Calculated properties

Calculations on a neutral Se vacancy (VSe) in trigonal Ca₈Ga₂As₂Se₇ (No. 164) (Se-rich) with r²SCAN+rVV10 yield a defect formation enthalpy ΔHf of 5.1 eV.
With r²SCAN, we obtain for hexagonal WMoC₂ (No. 187) (face: (0 0 1), rich: C) an E_surf of the energetically preferred (001) termination in the C-rich limit of 3.52 J/m^2 and a work function of the energetically preferred (001) termination in the carbon-rich limit of 4.67 eV.
Calculations on the (1110) surface of TiNi6Pt4ZnAl8 (I4/mmm) with r²SCAN (remark: on (1 1 10), C next to Ti, H to Pt and Ti) yield a r2SCAN activation energy for CH₄ dissociation from the gas phase of 0.54 eV, a r2SCAN activation energy for dissociation of adsorbed CH₄ of 0.78 eV and a transition-state energy ETS for dissociative adsorption of CH₄ (r²SCAN) of 0.54 eV.
Calculations on trigonal CsSc₃Te₄ (No. 164) with r²SCAN yield a mass per unit volume of 5.20 g cm⁻³, a decomposition energy ΔEd (compound minus competing phases) of 4 meV/atom, a cohesive energy of 4.13 eV/atom and a density of states at the Fermi energy of 0.35 per eV per atom.
Calculations on orthorhombic NaSc₇V₇O₂₈(ClO₄) (No. 42) with HSE06 yield a mass per unit volume of 3.62 g cm⁻³ and a decomposition energy ΔEd (compound minus competing phases) of 58 meV/atom.
Calculations on tetragonal NiIr (No. 141) with r²SCAN yield a formation energy from the elements of 0.0 eV/atom.
With PBEsol, we obtain for orthorhombic La₂Y₃Ni₁₀Rh₂ (No. 44) a bulk modulus B0 of 126 GPa.
Calculations on Ca3MnN3 (R-3) with r²SCAN yield a formation energy from the elements of -1.0 eV/atom.
Calculations on orthorhombic K₂HfO₃ (No. 62) with r²SCAN yield a cell volume per atom of 18 Å3/atom.
Experimentally, YOCl (P4/nmm) has a volume of 16.75 Å³/atom (diffraction). With r²SCAN, we obtain for orthorhombic YOCl (No. 59) a cell volume per atom of 23 Å3/atom.
Calculations on cubic SrB₃C₃ (No. 223) with r²SCAN yield a bulk modulus B0 of 231 GPa.
Calculations on RhPt2Si6 (Immm) with r²SCAN yield a formation energy from the elements of -0.5 eV/atom.
With HSE06, we obtain for monoclinic KAgSc₂V₄O₁₄ (No. 7) a computed min. direct gap of 4.48 eV, a mass per unit volume of 3.04 g cm⁻³ and a decomposition energy ΔEd (compound minus competing phases) of 6 meV/atom.
With r²SCAN+rVV10, we obtain for Ca3GeTe4 (R3m) an elastic shear modulus of 23 GPa and an E of 57 GPa.
With HSE06, we obtain for SnV4O12 (C2) a computed min. direct gap of 4.48 eV, a mass per unit volume of 3.37 g cm⁻³ and a decomposition energy ΔEd (compound minus competing phases) of 40 meV/atom.
With r²SCAN, we obtain for orthorhombic La₁₇ScZn₁₇GeSi₁₈ (No. 25) a decomposition energy ΔEd (compound minus competing phases) of 18 meV/atom, a cohesive energy of 4.12 eV/atom and a density of states at the Fermi energy of 0.53 per eV per atom.
Calculations on the (202̄5) surface plane of rhombohedral La₂Pt₆Si (No. 166) with LDA yield a γ_surf of 1.6 J/m^2.
Calculations on trigonal Li₇Hf₁₄N₁₈ (No. 162) with r²SCAN yield a cell volume per atom of 11 Å3/atom.
In experiments on BiAsO4 (monoclinic, P21/c), the density is 7.14 g/cm³ (298 K). Calculations on BiAsO4 (P21/m) with PBEsol yield a mass per unit volume of 6.56 g cm⁻³ and a decomposition energy ΔEd (compound minus competing phases) of 16 meV/atom.
Calculations on the (001) surface of BiP9 (P21/c) with r²SCAN yield a γ_surf of 0.1 J/m^2.
Calculations on orthorhombic La₂CuPd₅S₈ (No. 47) with PBEsol yield an elastic shear modulus of 37 GPa and an E of 100 GPa.
Calculations on triclinic Cs₂₄Sn₇As₂Te₂₃ (No. 1) with HSEsol yield a computed band gap of 1.6 eV.
Calculations on GaNb3O9 (Pmc21) with HSE06 yield a formation energy from the elements of -2.5 eV/atom.
Calculations on monoclinic In₂₃MoAs₇Te₂₄Se (No. 8) with HSE06 yield a computed band gap of 0.3 eV.